First-principles data

compound & symmetry & case & theory & remark & V/N [Å^3/atom] & observed \\
\hline
monoclinic Y₄HfZrN₆ & C2/m, No. 12 & ε_biax = -3.6% in the (001) plane & r2SCAN & - & 13 & - \\
orthorhombic NbMo₄Si & Amm2, No. 38 & +2% [001] uniaxial strain & r2SCAN & - & 16 & - \\
TiZn2Si & P4/mmm & - & vdW-DF2 & - & 16 & - \\
orthorhombic Sr₂Zn₃ & Immm, No. 71 & - & r2SCAN & - & 26 & - \\
monoclinic Mg₂ZnCdTe₄ & Pm, No. 6 & - & OFR2 & - & 32 & - \\
PbZn3Te4 & P-43m & - & HSE06 & - & 33 & - \\
rhombohedral PbSi₃Ge₄ & R3m, No. 160 & - & PBEsol & - & 23 & - \\
Zn2SnSiAs3P & P1 & - & r2SCAN & - & 23 & - \\
SnWO5 & Cm & - & PET-OMat-S (machine-learned potential) & doubtful & 15 & - \\
orthorhombic BaPbSn₂F₈ & Imm2, No. 44 & - & PBEsol & - & 18 & - \\
V2Ni & C2/m & - & HSE06 & - & 12 & - \\
trigonal SrCa₂P₂ & P3̄m1, No. 164 & - & r2SCAN & - & 29 & - \\
PCl3 & P63 & at 1.5 GPa & HSE06+D3 & - & 27 & - \\
tetragonal La₂AuAl₇ & P4mm, No. 99 & - & PET-OMAD-S (machine-learned potential) & - & 20 & - \\
Ga6N2P2SbAs & P1 & - & HSE06 & - & 18 & - \\
HgTl & Pm-3m & - & r2SCAN & - & 28 & volume = 25.64 Å³/atom (diffraction) \\
rhombohedral CdCrF₆ & R3̄, No. 148 & - & PET-OMat-S (machine-learned potential) & - & 15 & volume = 13.42 Å³/atom (diffraction) \\
triclinic CsTlCu₂Br₃Cl & P1, No. 1 & - & PET-MAD-S 1.6+D3(BJ) (machine-learned potential) & - & 32 & - \\
tetragonal BaPtSn₃ & I4mm, No. 107 & - & r2SCAN & - & 27 & - \\
monoclinic K₂ScInO₄ & P2/m, No. 10 & - & SevenNet-0 (machine-learned potential) & - & 15 & - \\
triclinic AgZnInTe₂Se & P1, No. 1 & - & PBEsol & - & 29 & - \\
orthorhombic Pb₃Sn₂S₅ & Immm, No. 71 & - & AM05 & - & 25 & - \\
rhombohedral CS₁₄ & R3̄m, No. 166 & under 4.5 GPa & rVV10 & - & 21 & CS14 (R-3m) at ambient pressure: volume = 25.30 Å³/atom (diffraction) \\
tetragonal Sc₃Ir₂Cu & P4/mmm, No. 123 & - & r2SCAN & - & 17 & - \\